Calculated properties

Compound, Symmetry, Case, Theory, Remark, Result, lab value
WC-type vanadium nitride, -, -, DFT-PBE, -, average electron speed at the Fermi level 2.505 10⁵ m/s, -
HfVTi₂O₈, "Cmm2, no. 35", -1% (100) biaxial strain, PET-OMat-S (machine-learned potential), -, elastic strain energy 3.696 meV/atom; mean in-plane stress σ∥ (positive = tensile) -5.484 GPa, -
PbHgS₂, "P4̄m2, no. 115", -, PET-OMat-S (machine-learned potential), without LO-TO splitting, highest phonon wavenumber at q = 0 (without LO–TO splitting) 227 cm-1, -
silver, "I4/mmm, no. 139", -, EAM (force field), -, mean atomic volume 17.6 Å^3/atom, Ag (Fm-3m): volume 16.87 Å³/atom (diffraction)
AgWO3, Pm-3m, -, r2SCAN+D3(BJ), -, mean atomic volume 11.8 Å^3/atom, -
CaZnO2, P-4m2, +1.5% biaxial strain in the (001) plane, DFT-PBEsol, without LO-TO splitting, highest phonon wavenumber at q = 0 (without LO–TO splitting) 468 cm-1, -
GaAlSb₂, "P3m1, no. 156", +2% (112̄0) biaxial strain, DFT-PBEsol, without LO-TO splitting, highest phonon wavenumber at q = 0 (without LO–TO splitting) 303 cm-1, -
beta-tin nitride, "P6₃/m, no. 176", -, WC, doubtful, C11 6.37 GPa; C12 247.4 GPa; C13 70.54 GPa; C33 245.2 GPa; C44 36.48 GPa, -
Cs₂NaSbCl₆, "P4/mmm, no. 123", "67% unlike-species pairs, P4/mmm ordering", BLYP, doubtful: it includes the strain energy of another functional's geometry, energy relative to the Fm3̄m ordering 34.48 meV/atom, -
InGa₂AlS₆, "R3, no. 146", -, MACE-MPA-0 (machine-learned potential), -, bulk modulus B0 79 GPa, -
PbGe, F-43m, -, PW91, -, mean atomic volume 33.8 Å^3/atom, -
FeIr3Sn4, R3, +0.8% biaxial strain in the (0001) plane, RPBE, not the ground state, total density of states (TDOS) at EF 0.626 states/eV per atom; spin polarisation near the Fermi level -58.90 %; largest local spin magnetic moment μ_spin 1.892 μB, -
Ta₂MoCN₂, "Amm2, no. 38", sheared by +3.6% between the [001] and [100] axes, DFT-r2SCAN, -, N(E) within ~0.2 eV of EF 0.166 states/eV per atom; elastic strain energy 8.231 meV/atom; shear stress 6.392 GPa, -
rock-salt CsBr, Fm-3m, -, DFT (LDA), without LO-TO splitting, highest phonon wavenumber at q = 0 (without LO–TO splitting) 84 cm-1, CsBr (Pm-3m): highest zone-centre phonon 76.39 cm⁻¹ (measured phonon dispersion)
MgZn₃O₄, "Cm, no. 8", "+1% strain along [001], no Poisson relaxation", rigid-ion Morse (force field), -, elastic strain energy 0.732 meV/atom; tension-positive uniaxial stress 1.991 GPa, -
Ta₄V₃C₇, "R3̄m, no. 166", -, DFT-PBE, -, formation energy from the elements -0.54 eV atom⁻¹, -
diamond-structure lead, -, -, DFT-PBE, -, mean atomic volume 43.6 Å^3/atom, Pb (Fm-3m): volume 30.33 Å³/atom (diffraction)
beta-quartz germanium dioxide, "P6₂22, no. 180", -, DFT-PBEsol, -, crystal density 3.521 g/cm³; average nearest-neighbor distance ⟨dNN⟩ 1.738 Å; a-axis lattice constant 5.382 Å; unit-cell parameter c 5.902 Å; shortest Ge nearest-neighbor distance 1.738 Å, "GeO2 (tetragonal, P42/mnm): density 6.3 g/cm³"
selenium, "P3₁21, no. 152", +2% [0001] uniaxial strain, PBE+D3(BJ), -, elastic strain energy 2.108 meV/atom; tension-positive uniaxial stress 1.373 GPa, -
LiGa3, Pm-3m, -, PBEsol+D3(BJ), -, min. optical phonon freq. at Γ (imag. as negative) 105.8 cm-1, -
CaCu₂Si₂, "I4/mmm, no. 139", -, DFT (LDA), -, N(E) within ~0.2 eV of EF 0.303 states/eV per atom, -
K₂CuAs, "Cmcm, no. 63", "biaxially strained by -2.25% in the (001) plane, cell otherwise fixed", PBE0, -, computed band gap Eg 2.60 eV, -
Hg₂TeS, "P4̄m2, no. 115", -, BLYP, -, min. optical phonon freq. at Γ (imag. as negative) 15.14 cm-1, -
cubic Ag2O, Pn-3m, -, DFT-PBEsol, -, min. optical phonon freq. at Γ (imag. as negative) 43.89 cm-1, -